{"formula": "Li2SbAsS4", "sg": "Imma, #74", "case": "121Sb Mössbauer spectrum", "xc": "r²SCAN", "Sb IS vs. InSb [mm/s]": -9.14, "Sb Mössbauer quadrupole coupling constant e²qQ [mm/s]": 0.79, "principal component of the electric field gradient at the antimony site [×10²¹ V/m²]": -1.80, "electric field gradient asymmetry η at the antimony nucleus": 0.26}
{"formula": "Cs2AlF5", "sg": "Pmn21, #31", "xc": "r²SCAN", "average volume per atom [Å^3/atom]": 19, "observed": "volume 19.29 Å³/atom (295 K, diffraction)"}
{"formula": "CoPd2Sn4", "sg": "R-3m, #166", "case": "119Sn Mössbauer spectrum", "xc": "r²SCAN", "⟨δ⟩ relative to CaSnO3 or SnO2 [mm/s]": 2.05}
{"formula": "Ca4RhZn3", "sg": "Pmm2, #25", "xc": "r²SCAN", "density of states at the Fermi level [per eV per atom]": 0.57}
{"formula": "CaYNi2As2", "sg": "P-3m1, #164", "xc": "r²SCAN", "mean atoms-in-molecules (AIM) charge on Ca [e]": 1.42, "mean atoms-in-molecules (AIM) charge on Y [e]": 1.78, "mean atoms-in-molecules (AIM) charge on Ni [e]": -0.43, "mean atoms-in-molecules (AIM) charge on As [e]": -1.17}
{"formula": "La4PdAg", "sg": "P4/mcc, #124", "xc": "r²SCAN", "number of 4d electrons per silver atom in filled states": 9.7, "E_F-referenced center of mass of the occupied Ag 4d partial DOS [eV]": -5.20}
{"formula": "C10H12Br10S8", "sg": "P-1, #2", "xc": "r²SCAN+rVV10", "mean atoms-in-molecules (AIM) charge on C [e]": -0.32, "mean atoms-in-molecules (AIM) charge on H [e]": 0.08, "mean atoms-in-molecules (AIM) charge on S [e]": 0.42, "mean atoms-in-molecules (AIM) charge on Br [e]": -0.12}
{"formula": "Mg2Pd3", "sg": "C2/m, #12", "xc": "r²SCAN", "interband part of Im ε(ω) at a photon energy of 3 eV": 8.6, "interband part of Im ε(ω) at a photon energy of 5 eV": 4.6}